{"formula": "PdNi2", "sg": "Immm", "case": "spins ferromagnetic", "xc": "PBE", "theoretical band gap [eV]": 0.00}
{"formula": "ordered Ge0.5Si2.5N4", "sg": "Pm", "xc": "PBEsol", "theoretical band gap [eV]": 3.87}
{"formula": "Ca3In", "sg": "Fm-3m", "xc": "WC", "theoretical band gap [eV]": 0.00}
{"formula": "Ag3Al5", "sg": "P4/mmm", "xc": "WC", "theoretical band gap [eV]": 0.00}
{"formula": "TiSiC2", "sg": "P63mc", "xc": "PBE0", "theoretical band gap [eV]": 2.68}
{"formula": "TaNb2AsP2", "sg": "Cm", "case": "+2% uniaxial strain along [100]", "xc": "r2SCANh", "theoretical band gap [eV]": 0.00}
{"formula": "NbTi2Si2Ge", "sg": "P2/m", "case": "+4.5% biaxial strain in the (001) plane", "xc": "r²SCAN", "theoretical band gap [eV]": 0.00}
{"formula": "Ge7Se6Te", "sg": "C2/m", "case": "at 4.5 GPa", "xc": "PBEsol", "theoretical band gap [eV]": 0.00}
{"formula": "GaAlSeS", "sg": "P3m1", "case": "+2.4% biaxial strain in the (0001) plane", "xc": "HSE06@PBE", "theoretical band gap [eV]": 1.77}
{"formula": "BAl3N4", "sg": "C2/m", "xc": "GLLB-SC", "theoretical band gap [eV]": 4.65}
{"formula": "rhombohedral KNbO3", "sg": "R3m", "xc": "LDA", "theoretical band gap [eV]": 2.39}
{"formula": "AlVGe2", "sg": "R3m", "case": "at 20 GPa", "xc": "TPSS", "theoretical band gap [eV]": 0.00}
{"formula": "H2O", "sg": "P42nm", "measured": "H2O (ice, P63/mmc): optical gap = 7.4 eV (ultraviolet absorption edge)", "xc": "HSE06@PBE", "theoretical band gap [eV]": 7.66}
{"formula": "Cu5AgSn2", "sg": "Pmm2", "xc": "BLYP", "theoretical band gap [eV]": 0.00}
{"formula": "ordered Ga0.5Al0.5N", "sg": "P3m1", "xc": "GW (G0W0@LDA)", "theoretical band gap [eV]": 4.36}
{"formula": "Al3As2Sb", "sg": "P3m1", "case": "-0.5% biaxial strain in the (0001) plane", "xc": "PBE0@PBE", "theoretical band gap [eV]": 1.76}
{"formula": "WSSe", "case": "freestanding sheet", "xc": "HSEsol", "theoretical band gap [eV]": 2.39}
{"formula": "Ge7Si3", "sg": "R3m", "case": "+1.6% biaxial strain in the (10-10) plane", "xc": "HSEsol", "theoretical band gap [eV]": 0.57}
{"formula": "ordered Mo0.5W0.5Se2", "sg": "P-3m1", "measured": "Mo0.5W0.5Se2 (monolayer, P63/mmc): optical gap = 1.65 eV (monolayer, 12 K, photoluminescence)", "xc": "GFN1-xTB (tight binding)", "theoretical band gap [eV]": 0.97}
{"formula": "CuAu-I Ga0.5Al0.5As", "xc": "HSE06@PBE", "theoretical band gap [eV]": 1.58}
{"formula": "ZrCl4", "sg": "P2/c", "case": "at 3 GPa", "xc": "PBE+D3(BJ)", "theoretical band gap [eV]": 3.20}
{"formula": "HfSiO4", "sg": "Fmmm", "measured": "HfSiO4 (amorphous): band gap = 6.0 eV", "xc": "PBE0@PBE", "theoretical band gap [eV]": 6.65}
{"formula": "BaSnS2", "sg": "R-3m", "measured": "BaSnS2 (monoclinic, P21/c): band gap = 2.4 eV", "xc": "PBE0", "theoretical band gap [eV]": 2.65}
{"formula": "CoNi3Si8", "sg": "Cmmm", "xc": "PBE", "theoretical band gap [eV]": 0.00}